Formula, Space group, System, Theory, Remark, Result, experiment
Rh4Pt5Zn, No. 123, -, HISS, -, calculated band gap 0.00 eV, -
CaYCuTe3, No. 11, "(010) surface, 6.3 Å film", DFT-PBEsol, -, surface energy 0.75 J/m2, -
Hf2RuSi2, No. 12, "neutral ruthenium-site vacancy, 30-atom cell", r2SCAN+SOC, -, density of states within about 0.4 eV of the Fermi level 0.456 states/eV per atom, -
Nb3Te2, No. 139, "isolated sheet, 1 layer", rev-vdW-DF2, -, calculated band gap 0.00 eV, -
Sr3Si5, P31m, "neutral He interstitial, 24-atom cell", DFT (r2SCAN), -, density of states within about 0.4 eV of the Fermi level 0.267 states/eV per atom, -
BaSrRhO3, C2/m, -, MACE-MPA-0 (machine-learned potential), -, bulk modulus 95 GPa, -
SnPtS2Te2, No. 44, -, DFT (r2SCAN), -, density of states within about 0.4 eV of the Fermi level 0.172 states/eV per atom, -
AgAlSnSe4, Imma, "Si substituting for Al, 1 in 4", DFT-PBEsol, -, substitution energy 1.63 eV, -
Mg3Sc3CuGe2, No. 189, -, vdW-DF3-opt2, doubtful: it includes the strain energy of another functional's geometry, formation energy -0.54 eV/atom, -
Cs2Te3, Cmc21, -, PET-OMAD-S+D3(BJ) (machine-learned potential), -, volume 39.3 Å³/atom, -
Au3Ag4, -, "(001) surface slab, about 12 Å thick, with Cd for the outermost Ag", DFT (r2SCAN), -, calculated band gap 0.00 eV, -
Cs2SbSnH, P-1, "Si substituting for Sb, 1 in 6", HLE17, -, net spin moment of the cell 1 μB; largest spin moment on one atom 0.253 μB, -
CuInTe2, I-42d, "W substituting for In, 25% W", hybrid DFT (HSE06), "doubtful: the moment doesn't fit the electron count, so bands are partly filled on this k-mesh", calculated gap between filled and empty levels 0.000 eV; net spin moment of the cell 1.25 μB; largest spin moment on one atom 1.000 μB, -
Pt3Cu2Al3, No. 99, "cobalt atom occupying a copper lattice site (next to 8 Al and 4 Pt), 1 in 8", DFT (r2SCAN), -, lattice constant a 3.925 Å; lattice constant c 7.346 Å; mean distance from the doped site to its 12 nearest neighbours 2.694 Å; change in volume per atom -0.952 %, -
MoPd5CuAg, No. 42, -, vdW-DF3-opt1, -, density of states within about 0.4 eV of the Fermi level 0.774 states/eV per atom, -
SbSeCl, No. 186, "isolated sheet, 3 layers", evGW0@r2SCAN, doubtful, calculated band gap 0.94 eV, -
Sc3CoIn2, No. 123, "(110) surface, 4.5 Å film", hybrid DFT (HSE06), -, work function 3.80 eV, -
beta-bismuth orthotantalate, -, -, optB86b-vdW, -, calculated widest gap near the Fermi level 3.038 eV; calculated gap between filled and empty levels 3.038 eV, "band gap = 3.06 eV (powder, UV-vis diffuse reflectance)"
Hf2Co12Si7, P-6, "Ir substituting for Co (4-fold site), 1 in 24", DFT (r2SCAN), -, calculated gap between filled and empty levels 0.000 eV, -
niobium oxydibromide, No. 2, -, rev-vdW-DF2, -, mean electron effective mass 0.83 m_e, -
potassium silver trifluoride, No. 62, -, HISS, -, density of states within about 0.4 eV of the Fermi level 0.217 states/eV per atom, -
Rh3Cu, R-3m, "(11-20) surface, 5.3 Å film", DFT-PBEsol, -, work function 4.78 eV, -
InGaAl2N4, No. 112, "neutral gallium-site vacancy, 32-atom cell, from the pure elements", hybrid DFT (HSE06), doubtful: it includes the strain energy of another functional's geometry, formation energy 8.22 eV, -
Ta2Nb3CN4, No. 187, "boron atom occupying a nitrogen lattice site (next to 3 Nb and 3 Ta), 1 in 16", DFT-PBEsol, -, substitution energy 3.51 eV, -